First-principles data

We ran PBE+D3 on a neutral Ga-on-P antisite in wurtzite GaP (space group P63mc) (36-atom cell) and found that its theoretical largest spacing between adjacent energy levels near the Fermi level is 0.887 eV and its theoretical HOMO-LUMO energy gap ΔE_HL is 0.000 eV. Experimentally, GaP (P63mc) has a band gap of 2.19 eV (nanostructure, film, 10 K, photoluminescence excitation). When the (11-20) surface of Ga2PSb (space group P3m1) (8.1 Å film) is calculated with DFT-PBEsol, the electron affinity is 3.95 eV. We ran DFT-PBEsol on C substituting for N (site 2 of 4) in Si2GeN4 (space group P21/m) (1 in 16) and found that its theoretical largest spacing between adjacent energy levels near the Fermi level is 2.518 eV and its theoretical HOMO-LUMO energy gap ΔE_HL is 0.430 eV. When Bi substituting for Si (Bi_Si) in MnCoAlSi (space group F-43m, no. 216) (1 in 8) is calculated with WC (remark: doubtful), the DOS near E_F (about ±0.4 eV) is 0.633 states/eV per atom. We ran SevenNet-l3i5 (machine-learned potential) on the (100) surface of Ga3Al2P3As2 (space group Imm2) (3.9 Å film) and found that its surface energy per unit area is 0.58 J/m2. We ran DFT-PBE on a slab model of the (001) surface of W2Mo5 (about 10 Å thick ({411} on the underlying cubic axes), with Ta for the outermost Mo) and found that its DOS near E_F (about ±0.2 eV) is 0.875 states/eV per atom. We ran DFT-PBEsol on NbV2SnO8 (space group Immm, no. 71) and found that its V/N is 10.9 Å3/atom. When Si substituting for Ge (Si_Ge) in LaCu2Ge2 (space group I4/mmm, no. 139) (10% Si) is calculated with RPBE, the DOS near E_F (about ±0.4 eV) is 0.278 states/eV per atom. We ran DFT (LDA) on VAlSb (space group P3112) and found that its DOS near E_F (about ±0.4 eV) is 0.603 states/eV per atom, its spin polarization ratio near the Fermi energy is 6.47 % and its largest local spin magnetic moment μ_spin is 0.340 Bohr magnetons. When a neutral H interstitial (H_i) in zinc tin nitride (ZnSnN2) (space group P-6m2, no. 187) (32-atom cell, from the pure elements) is calculated with MACE-MPA-0 (machine-learned potential), the ΔE_f is -0.09 eV. We ran DFT-PBE on HfZrSi4 (space group Pmma, no. 51) and found that its formation energy from the elements is -0.61 eV per atom. When FeCo3PtNi3 (space group P-4m2, no. 115) is calculated with DFT-PBEsol, the V/N is 11.2 Å3/atom. When the (11-20) surface of PtSeTe (space group P3m1) (7.8 Å film) is calculated with DFT-r2SCAN, the DOS near E_F (about ±0.2 eV) is 0.619 states/eV per atom. When CdHgTe2 (space group P-4m2, no. 115) is calculated with DFT-PBEsol, the V/N is 34.4 Å3/atom. We ran DFT-HSE06 on Sc6AlInN8 (space group P2, no. 3) (remark: doubtful: it includes the strain energy of another functional's geometry) and found that its alloy formation enthalpy from the P2/c parent compounds Sc3InN4 and Sc3AlN4 is 14.63 meV/atom. We ran DFT-PBE on a neutral Zr-on-Hf antisite in ZrHfCN (space group R3m) (28-atom cell) and found that its average outward displacement of the defect's nearest neighbors is 0.022 angstrom and its displacement d_max of the most displaced host atom is 0.028 angstrom.